| Crystal | Space group | Case | Functional | Remark | Result | experiment |
|---|---|---|---|---|---|---|
| ε-InSe | - | Cr_Se (site 1 of 2), 1 of 16 replaced | r2SCAN+rVV10 | - | calculated widest gap near the Fermi level 0.223 eV; calculated gap between filled and empty levels 0.000 eV | undoped InSe (P-6m2): band gap 1.31 eV (4 K, near-band-edge photoluminescence peak) |
| VAl₄O₇ | Cmcm | - | r2SCAN+D3(BJ) | - | calculated widest gap near the Fermi level 0.784 eV; calculated gap between filled and empty levels 0.784 eV | - |
| PbGe4O9 | C2 | neutral Ge vacancy (site 1 of 3), 28-atom cell | TASK | - | calculated widest gap near the Fermi level 3.156 eV; calculated gap between filled and empty levels 0.016 eV | - |
| CsO₃Br | R3m | S_Br, 1 of 9 replaced | DFT-r2SCAN | doubtful | calculated widest gap near the Fermi level 1.981 eV | - |
| SnHgS₂ | P-3m1 | Pb_Sn, 1 of 9 replaced | DFT-HSE06 | - | calculated widest gap near the Fermi level 0.569 eV; calculated gap between filled and empty levels 0.077 eV | - |
| bromide of Millon's base (Hg₂NBr) | - | - | DFT-HSE06 | - | calculated widest gap near the Fermi level 2.063 eV; calculated gap between filled and empty levels 2.063 eV | - |
| YLu₂ScO₆ | R3 | - | DFT-PBEsol | - | calculated widest gap near the Fermi level 4.374 eV; calculated gap between filled and empty levels 4.374 eV | - |
| InNbO4 | P2/c | Na substituting for In, 1 in 4 | DFT (LDA) | - | calculated widest gap near the Fermi level 3.019 eV; calculated gap between filled and empty levels 0.000 eV | - |
| LiSc₂NbO₆ | R3 | Pb_Li, 1 of 4 replaced | DD-PBE0 | - | calculated widest gap near the Fermi level 2.338 eV; calculated gap between filled and empty levels 2.104 eV; net spin moment of the cell 1 μB; largest spin moment on one atom 0.453 μB | - |
| Sn2BiSb3Te8 | Cm | neutral Te interstitial, 42-atom cell | BEEF-vdW | - | calculated widest gap near the Fermi level 0.299 eV; calculated gap between filled and empty levels 0.299 eV | - |
| In4P2AsSb | P-4m2 | Bi substituting for Sb, 1 in 4 | DFT-HSE06 | - | calculated widest gap near the Fermi level 0.326 eV; calculated gap between filled and empty levels 0.326 eV | - |
| HgZn₃S₄ | Pmn2₁ | Cd_Zn (site 1 of 2), 1 of 12 replaced | DFT-HSE06 | - | calculated widest gap near the Fermi level 2.346 eV; calculated gap between filled and empty levels 2.346 eV | - |
| wolframite-type ScNbO₄ | - | Na_Nb, 1 of 4 replaced | LC-ωPBE | doubtful | calculated widest gap near the Fermi level 6.279 eV | undoped ScNbO4 (monoclinic wolframite-type, P2/c): band gap 4.8 eV (powder, UV-vis diffuse reflectance) |
| Ga₃AlTeSe₃ | P3m1 | - | DFT (LDA) | - | calculated widest gap near the Fermi level 0.432 eV; calculated gap between filled and empty levels 0.432 eV | - |
| Hg₅SeTe₄ | Cm | - | M08-HX | - | calculated widest gap near the Fermi level 2.152 eV; calculated gap between filled and empty levels 2.152 eV | - |
| chalcopyrite ZnSiAs₂ | - | Au_Si, 1 of 10 replaced | rev-vdW-DF2 | - | calculated widest gap near the Fermi level 0.679 eV; calculated gap between filled and empty levels 0.000 eV | undoped ZnSiAs2 (chalcopyrite, I-42d): band gap 1.7 eV (298 K) |
| rocksaline MgMoN₂ | - | vanadium-for-magnesium substitution, 1 of 8 replaced | DFT-HSE06 | - | calculated widest gap near the Fermi level 1.136 eV; calculated gap between filled and empty levels 1.136 eV; net spin moment of the cell 3 μB; largest spin moment on one atom 2.284 μB | - |
| InAlPSb | Pmm2 | Sn_In (site 3 of 3), 1 of 6 replaced | DFT-r2SCAN | - | calculated widest gap near the Fermi level 0.407 eV; calculated gap between filled and empty levels 0.000 eV | - |
| Mg₃BN₃ | P4/mmm | - | DFT-HSE06 | - | calculated widest gap near the Fermi level 1.190 eV; calculated gap between filled and empty levels 1.190 eV | - |
| RbK₅P₂ | P3m1 | Te_P (next to 8 K and 3 Rb), 1 of 6 replaced | DFT-HSE06 | - | calculated widest gap near the Fermi level 0.501 eV; calculated gap between filled and empty levels 0.000 eV | - |
| ZnSb₂ | P4₃2₁2 | - | HSE12 | - | calculated widest gap near the Fermi level 1.554 eV; calculated gap between filled and empty levels 1.554 eV | - |
| SiO2 | P212121 | Te substituting for Si (site 1 of 2), 1 in 8 | DFT-HSE06 | - | calculated widest gap near the Fermi level 5.189 eV; calculated gap between filled and empty levels 5.189 eV | undoped SiO2 (phase not stated): band gap 9.0 eV (300 K) |
| K₂Te₃ | Pnma | Na_K, 1 of 24 replaced | r2SCAN+rVV10 | - | calculated widest gap near the Fermi level 0.852 eV; calculated gap between filled and empty levels 0.852 eV | - |
| Na2H2Ni3P2O10 | P-1 | S substituting for O (site 3 of 4), 1 in 20 | HISS | - | calculated widest gap near the Fermi level 5.265 eV; calculated gap between filled and empty levels 5.265 eV; net spin moment of the cell 12 μB; largest spin moment on one atom 1.768 μB | - |